DFT results

Within MACE-MPA-0+D3(BJ) (machine-learned potential), BaAl2ZrO6 in P4/mmm is found to have a volume per atom of 10.6 Å³ per atom.
NbWS3Te in P3m1 (-3% biaxial strain in the (0001) plane) was studied in PBE+D3(BJ), where its length of lattice vector a equals 3.132 Å, its lattice parameter c equals 12.97 Å, its density equals 7.546 g/cm3, its avg. NN distance rNN equals 2.493 Å, its min. Te–1NN distance equals 2.894 Å and its largest Te–ligand distance in the first coordination shell equals 2.894 Å.
Within DFT-PBEsol, Cu₂GaAlO₄ in P-3m1, no. 164 (+0.5% uniaxial strain along [11-20]) is found to have a minimum optical phonon frequency ω_min at the Γ point (imaginary modes negative) of 60.82 cm^-1, a relative permittivity εr (electronic contribution, averaged over directions) of 5.775 and a mean long-wavelength refractive index of 2.403.
Within HSE06@PBE, CaAl₂ZrO₆ in P4/mmm, no. 123 (on the lattice of PbAl2ZrO6) is found to have a calculated band gap of 3.64 eV.
Mn₂OS in R-3m, no. 166 (spins alternating (10-10) planes) was studied in DFT (LDA), where its volume per atom equals 12.2 Å³ per atom.
Within DFT-PBE, GaVC2 in P3m1 (+2% biaxial strain in the (0001) plane) (remark: doubtful: the average over energy may be far from the value at the Fermi level itself, and can even change the other way) is found to have an electronic density of states near the Fermi level (within about 0.4 eV) of 0.371 states/eV per atom.
HgAlO₂ in R-3m, no. 166 (at 8 GPa) was studied in rSCAN, where its electronic density of states near the Fermi level (within about 0.2 eV) equals 0.294 states/eV per atom and its average band velocity magnitude at EF equals 4.157 10⁵ m/s.
V₄S₃Se₃Te₂ in Pm, no. 6 was studied in PBE+D3(BJ), where its electronic density of states near the Fermi level (within about 0.4 eV) equals 0.588 states/eV per atom, its spin polarization ratio near the Fermi energy equals -25.08 % and its largest atomic spin magnetic moment equals 0.769 μB.
ReVS₂Se₂ in P3m1, no. 156 was studied in PBE+D3(BJ), where its volume per atom equals 17.4 Å³ per atom.
SnSi₄CGe₄ in R3m, no. 160 was studied in PET-OMat-S (machine-learned potential), where its formation energy per atom equals 0.30 eV atom⁻¹.
When unstrained MgF2 (P42/mnm) is measured, the band gap is 12.4 eV (reflectance). rutile magnesium fluoride in P4₂/mnm, no. 136 (-1% biaxial strain in the (001) plane) was studied in PBE+D3(BJ), where its calculated Eg (direct) equals 7.058 eV.
Within rev-vdW-DF2, TaMoSe₄ in P-6m2, no. 187 (+1.2% biaxial strain in the (0001) plane) is found to have an εzz (z normal to the (0001) plane) of -0.452 %.
Within SevenNet-0 (machine-learned potential), AlPd₆Au in P4/mmm, no. 123 is found to have a minimum optical phonon frequency ω_min at the Γ point (imaginary modes negative) of 73.58 cm^-1.
Within vdW-DF-cx+U, LaGdV₂O₆ in P4/mmm, no. 123 (remark: not the ground state) is found to have a calculated band gap of 0.00 eV.
Within optB88-vdW, Al3Ta3N8 in R-3m (remark: doubtful: it includes the strain energy of another functional's geometry) is found to have a formation energy per atom of -1.52 eV atom⁻¹.
TiTa8AlC6 in P-6m2 was studied in PET-OMat-S (machine-learned potential), where its shear modulus (VRH average) equals 114.1 GPa, its isotropic Young's modulus in the Voigt–Reuss–Hill (VRH) scheme equals 293.0 GPa, its C11 equals 410.6 GPa, its C12 equals 150.3 GPa, its C13 equals 134.4 GPa and its C33 equals 378.6 GPa.
GeSiP₂ in R3m, no. 160 was studied in rev-vdW-DF2, where its electron effective mass m* equals 0.38 m₀.
Zr₂Nb₆C₃N₅ in P3m1, no. 156 (-3% biaxial strain in the (0001) plane) was studied in DFT-PBE, where its εzz (z normal to the (0001) plane) equals 1.705 %.
La₂ScAlO₆ in P4/mmm, no. 123 (at 1.5 GPa) was studied in DFT-PBE (remark: doubtful), where its orientationally averaged effective hole mass (harmonic average) equals 0.770 m₀.
AlInN₂ in R-3m, no. 166 was studied in DFT-PBEsol, where its density equals 6.763 g/cm3, its avg. NN distance rNN equals 2.139 Å, its length of lattice vector a equals 3.075 Å, its lattice parameter c equals 15.27 Å and its average nearest-neighbor distance at the 6-coordinate Al site equals 2.090 Å.
Within DFT-PBEsol, In₅P₄Sb in R3m, no. 160 (-2% biaxial strain in the (0001) plane) is found to have a strain energy of 8.661 meV atom⁻¹ and a direction-averaged in-plane stress σip (positive for tension) of -2.604 GPa.
Within DFT-r2SCAN, PbSrTi₂O₆ in Fm-3m, no. 225 (+1% uniaxial strain along [001]) is found to have a volume per atom of 12.2 Å³ per atom.
MnFePd₃Ni₃ in P4mm, no. 99 (-0.5% biaxial strain in the (001) plane) was studied in r2SCAN+rVV10, where its magnetic moment equals 1.26 μB per atom.
Within DFT-PBEsol, BaZrPt₄ in F-43m, no. 216 is found to have a volume per atom of 18.8 Å³ per atom.
LaYAl₂O₆ in I-42m, no. 121 (+1.6% biaxial strain in the (001) plane) was studied in DFT-PBEsol, where its εzz (z normal to the (001) plane) equals -1.100 %.
Within DFT-PBEsol, Co3PtPd8Ni4 in R3m is found to have a volume per atom of 13.0 Å³ per atom.
Al₃AsSb₂ in Imm2, no. 44 (-3% biaxial strain in the (001) plane, other dimensions held) was studied in DFT-PBE, where its avg. NN distance rNN equals 2.511 Å, its min. Sb–1NN distance equals 2.625 Å and its largest Sb–ligand distance in the first coordination shell equals 2.640 Å.
In₂GaAl₂Sb₅ in Cm, no. 8 (-3% biaxial strain in the (001) plane) was studied in DFT-PBEsol, where its volume per atom equals 29.9 Å³ per atom.
Measurements on InP (F-43m) find a Debye temperature of 321 K. indium phosphide in P6₃/mmc, no. 194 was studied in SevenNet-l3i5 (machine-learned potential), where its Debye temperature ΘD from the average sound velocity equals 189.7 K.
Within DFT-PBEsol, Ca₂OsH₆ in Fm-3m, no. 225 (on the lattice of Sr2OsH6) is found to have a calculated band gap of 2.41 eV.
Within PET-OMat-S (machine-learned potential), PtAl4 in Ccce is found to have a volume per atom of 17.8 Å³ per atom.
PbFe₂ZrO₆ in R3, no. 146 was studied in SevenNet-l3i5 (machine-learned potential), where its minimum optical phonon frequency ω_min at the Γ point (imaginary modes negative) equals 82.83 cm^-1.